Calculated properties

## Pd2CoTi2Si4 (P-3m1, trigonal)
PBEsol+DMFT results
calculated E_gap: 0.0 eV

## AlGaIn5P7 (R3m, rhombohedral), (0001) plane strained biaxially by -1.2%
PBEsol results
direction-averaged hole mass mh (harmonic mean): 0.191 m0
energy difference ΔE with respect to the unstrained lattice: 3.301 meV atom⁻¹
average of the two in-plane principal stresses (tension taken as positive): -1.833 GPa

## HgSnBi2 (P4/mmm)
HSE06 results
remark: doubtful: it includes the strain energy of another functional's geometry
configurational energy (Fm-3m ordering taken as zero): -18.42 meV atom⁻¹

## ZnFeMnMo (F-43m, cubic)
PBEsol results
E_f: 0.1 eV per atom

## Cd4PbS3Se2 (Imm2, orthorhombic)
HSE06 results
volume per atom: 29 Å^3/atom

## AgW (Pm-3m, cubic), at 12 GPa
LDA results
electronic density of states near the Fermi level (within about 0.2 eV): 1.157 states/eV per atom
mean carrier speed at the Fermi energy: 3.991 10⁵ m/s

## B2 YZn
r2SCAN results
volume per atom: 23 Å^3/atom
measured: volume 22.90 Å³/atom (diffraction)

## Mo3TiAs8 (Pm, monoclinic)
LDA results
remark: doubtful: it includes the strain energy of another functional's geometry
E_f: -0.3 eV per atom

## TaLiTe2 (P63/mmc, hexagonal)
optB88-vdW results
remark: without LO-TO splitting
highest Γ-point phonon frequency: 349 cm⁻¹

## Ta2GaInO8 (Cm, monoclinic)
LDA results
electron effective mass m*: 0.78 m0

## Zn4AuAgZr2 (Amm2, orthorhombic)
SOGGA results
E_f: -0.3 eV per atom

## Cu2Y2Se (P-6m2, hexagonal)
LDA results
remark: doubtful: it includes the strain energy of another functional's geometry
E_f: -0.8 eV per atom

## KFr3Br4 (Cmmm, orthorhombic)
HSE06 results
remark: doubtful
direction-averaged hole mass mh (harmonic mean): 1.400 m0

## Sc6TeO12 (R-3, rhombohedral)
HSE06 results
calculated E_gap: 5.5 eV

## BiSnIn (Pnma, orthorhombic), (010) plane strained biaxially by +1%
r2SCAN results
maximum first-shell bond length around bismuth: 3.946 Å

## NpO2F2 (R-3m, rhombohedral), +2% uniaxial deformation along [11-20]
HISS results
maximum atom-resolved spin moment: 0.822 μB

## B5PAs3Sb (R3m), -0.5% biaxial strain in the (0001) plane
r2SCAN+D3(BJ) results
direction-averaged hole mass mh (harmonic mean): 0.281 m0

## Ti2HfSi3 (P-1, triclinic)
SCAN results
remark: doubtful: it includes the strain energy of another functional's geometry
configurational energy (C2 ordering taken as zero): -1.557 meV atom⁻¹

## Ni6VNb (P-6m2, hexagonal)
RPA@r2SCAN results
remark: doubtful: it includes the strain energy of another functional's geometry
E_f: -0.2 eV per atom

## HgCd5S5Te (P3m1, trigonal), at 2 GPa
r2SCAN results
calculated E_gap: 0.0 eV

## CaNiO2 (P4/mmm)
LDA (VWN) results
remark: doubtful
mean carrier speed at the Fermi energy: 2.305 10⁵ m/s
maximum atom-resolved spin moment: 0.342 μB

## Zn2PtY3 (P-3m1, trigonal)
r2SCAN results
E_f: -0.7 eV per atom

## CdPb2S3 (Immm, orthorhombic)
LDA results
shear modulus (VRH average): 31.41 GPa
polycrystalline Young's modulus (Hill): 82.07 GPa
Poisson's ratio from the Hill-averaged bulk and shear moduli: 0.307
vL (polycrystal): 3.867 km s⁻¹
isotropic aggregate VS: 2.042 km s⁻¹

## CaMgHg2Al2 (P-3m1)
SevenNet-0 (machine-learned potential) results
shear modulus (VRH average): 16.22 GPa
polycrystalline Young's modulus (Hill): 43.60 GPa
elastic stiffness constant C11: 91.21 GPa
elastic stiffness constant C12: 55.95 GPa
elastic stiffness constant C13: 32.61 GPa
elastic stiffness constant C33: 43.55 GPa

## C3H3IO2 (Cmce, orthorhombic)
r2SCAN+D3(BJ) results
electron effective mass m*: 1.95 m0

## BiRb3As6Se12 (P-3, trigonal)
LDA results
calculated E_gap: 1.4 eV

## FeBe4Ge (F-43m, cubic)
PBEsol+DMFT results
largest lasting magnetic moment of any d shell in the paramagnetic regime: 0.069 μB
maximum instantaneous local moment of a d shell: 1.582 μB
ratio of the quasiparticle effective mass to the band mass: 1.072

## Al2TiLa3O9 (P-3m1, trigonal), (11-20) plane strained biaxially by -3%
r2SCAN results
net magnetization: 0.1 μ_B/atom

## Cd3PbS2Se2 (R3m, rhombohedral)
BLYP results
direction-averaged hole mass mh (harmonic mean): 0.717 m0

## trigonal Te (P3221, trigonal)
LDA results
volume per atom: 32 Å^3/atom
measured: volume 33.99 Å³/atom (diffraction)

## Mn6PtAl (Pm-3)
PBEsol+DMFT results
largest lasting magnetic moment of any d shell in the paramagnetic regime: 3.489 μB
maximum instantaneous local moment of a d shell: 3.657 μB

## HfPtIn5 (P4/mmm)
HSE06 results
remark: without LO-TO splitting
highest Γ-point phonon frequency: 170 cm⁻¹